Tl3WF7 (R3m); r²SCAN+U shifted to the HSE06 gap; theoretical E$_{onset}$ − E$_{g}$: 0.87 eV; optical absorption edge at 10 μm⁻¹ (direct transitions only): 3.77 eV; direct contribution to the absorption coefficient at 589 nm: 0.64 per μm; η$_{max}$ of an ideal 0.5 μm thick solar cell (direct transitions only): 9.2 %
VPt$_{6}$Zn (P4/mmm, #123); r2SCAN; site-averaged V spin moment (incl. induced contributions): 0.87 μB
AgTaO3 (P4/mbm); r2SCAN; m*$_{DOS}$ (electrons): 1.3 m_0; effective density of states for electrons at T = 300 K: 3.9e+19 cm^-3; gap to the next-higher conduction band: 0.00 eV; hole effective mass: 1.3 m_0; m$_{dh}$*: 1.8 m_0; valence-band effective DOS at 300 K: 6.2e+19 cm^-3
MgZrSb (I4/mmm); r2SCAN; imaginary part of the dielectric constant due to interband transitions at 3 eV: 13; imaginary part of the dielectric constant due to interband transitions at 5 eV: 12
Na4MnSbO6 (P1); r²SCAN+U; mean Bader atomic volume of sodium: 7.8 Å³; mean Bader atomic volume of manganese: 8.4 Å³; mean Bader atomic volume of antimony: 9.3 Å³; mean Bader atomic volume of oxygen: 14.8 Å³
K$_{3}$CmF$_{8}$ (I4/mmm, #139); HSE06; theoretical band gap E$_{g}$: 1.13 eV
argyrodite-type Ag$_{8}$SiS$_{6}$ (Pna2$_{1}$, #33); r²SCAN shifted to the HSE06 gap; index of refraction along a at a wavelength of 589 nm: 3.02; RI at 589 nm (along b): 3.02; refractive index for 589 nm light polarised parallel to the c-axis: 2.98
Hf2CoRh (P4/mmm); r2SCAN; reflectance at 450 nm: 46 %; reflectance at 550 nm: 43 %; reflectance at 633 nm: 45 %; reflectance at 650 nm: 44 %
SrCaSi (Pnma); r2SCAN; m*$_{DOS}$ (electrons): 0.39 m_0; effective density of states for electrons at T = 300 K: 6e+18 cm^-3; gap to the next-higher conduction band: 0.67 eV; hole effective mass: 0.80 m_0; m$_{dh}$*: 2.0 m_0; valence-band effective DOS at 300 K: 7.3e+19 cm^-3
Mg$_{2}$Au$_{4}$ZnAl (R$\bar{3}$m, #166); r2SCAN; elastic constant C$_{11}$: 169 GPa; elastic constant C$_{12}$: 94.1 GPa; elastic constant C$_{13}$: 75.4 GPa; elastic constant C$_{33}$: 183 GPa; elastic constant C$_{44}$: 21.7 GPa; elastic constant C$_{14}$: -19.7 GPa
La$_{3}$BiS$_{6}$ (Cmc2$_{1}$, #36); r²SCAN+rVV10; energy offset between the first and second valence bands: 0.08 eV
Li$_{2}$PbTeO$_{6}$ (Pnn2, #34); r²SCAN shifted to the HSE06 gap; index of refraction along a at a wavelength of 589 nm: 1.98; RI at 589 nm (along b): 2.07; refractive index for 589 nm light polarised parallel to the c-axis: 2.03
Hf$_{2}$Ga$_{3}$Al (Cmmm, #65); r2SCAN; reflectance at 450 nm: 54 %; reflectance at 550 nm: 53 %; reflectance at 633 nm: 54 %; reflectance at 650 nm: 54 %
Hf$_{3}$ZrSn$_{2}$C$_{2}$ (P3m1, #156); r2SCAN; maximum ρλ over the transport axes: 25.7 ×10⁻¹⁶ Ω m²
C$_{12}$H$_{12}$F$_{4}$O$_{8}$Zn (P$\bar{1}$, #2); r²SCAN+rVV10; volume: 9.5 Å3/atom [observed: volume 10.09 Å³/atom (296 K, diffraction)]
Sr$_{2}$Pt$_{7}$AlP$_{3}$ (I$\bar{4}$m2, #119); r2SCAN; volume-specific absorption cross-section σ$_{abs}$/V of a small sphere in H₂O (400–700 nm): 18 μm²/μm³; volume-specific absorption cross-section σ$_{abs}$/V of a small sphere in H₂O (700–1350 nm): 4.8 μm²/μm³